Computed values

According to r²SCAN, MgMoAu2 (P4/mmm) has a volume of 16.6 Å³ per atom.
According to BLYP, MgRhGa (P-62m) has an energy of formation of -0.57 eV per atom.
At the r²SCAN level, HfTeH2 (R3m) shows an energy of formation of -0.60 eV per atom.
At the MACE-MPA-0 (machine-learned potential) level, LuSc2N (R-3m) shows an elastic constant C44 of 24.46 GPa, a Poisson's ratio (Hill average) of 0.289, a longitudinal speed of sound in a polycrystal of 4.894 km/s, a transverse speed of sound in a polycrystal of 2.665 km/s and an elastic Debye temperature of 328.0 K.
According to vdW-DF-cx, RuPtAl2 (P4/mmm) has a volume of 13.6 Å³ per atom.
According to HSE, Ti2AlO (P6_3/mmc) has a density of states within about 0.2 eV of the Fermi level of 0.478 states/eV per atom.
According to GGA-PBEsol, VZn3 (Fmmm) has a volume of 13.7 Å³ per atom. Experiment gives VZn3 (Pm-3m) a volume of 14.24 Å³/atom (diffraction).
At the HSE level, Na2Pb2S3 (C2/m) shows a lattice constant a of 14.06 Å, a lattice constant b of 4.304 Å, a lattice constant c of 7.130 Å, a density of 4.566 g/cm³, a mean distance to the nearest neighbour of 2.683 Å and a β of the conventional cell of 110.2 °.
At the r²SCAN level, Zr3In (Pm-3n) shows a volume of 22.5 Å³ per atom. When Zr3In (Pm-3m) is measured, the volume is 22.18 Å³/atom (diffraction).
According to WC, BaIr2Co (R3m) has a net moment of 0.50 μB per atom.
At the GFN1-xTB (tight binding) level, 3R-MoSe2 (+1.2% biaxial strain parallel to (0001)) (remark: doubtful: it relaxed to a cell whose proportions differ from the given one's by over 8%) shows a volume of 20.6 Å³ per atom.
At the PET-MAD-S 1.6 (machine-learned potential) level, Be2Zn2Te3Se (C2) shows an energy of formation of -0.61 eV per atom.
At the MACE-MPA-0 (machine-learned potential) level, Fe2Pt3 (I4/mmm) shows a lowest optical phonon at the zone centre (negative if imaginary) of 70.16 cm⁻¹.
At the r²SCAN0 level, HgZn4S5 (I-4) (+1.6% biaxial strain parallel to (001)) shows a calculated smallest direct gap of 3.398 eV.
At the rev-vdW-DF2 level, La2PtS (R-3m) shows an energy of formation of -1.63 eV per atom.
At the HSE level, CaAgAl4Ge2 (R-3m) shows a lowest optical phonon at the zone centre (negative if imaginary) of 68.23 cm⁻¹.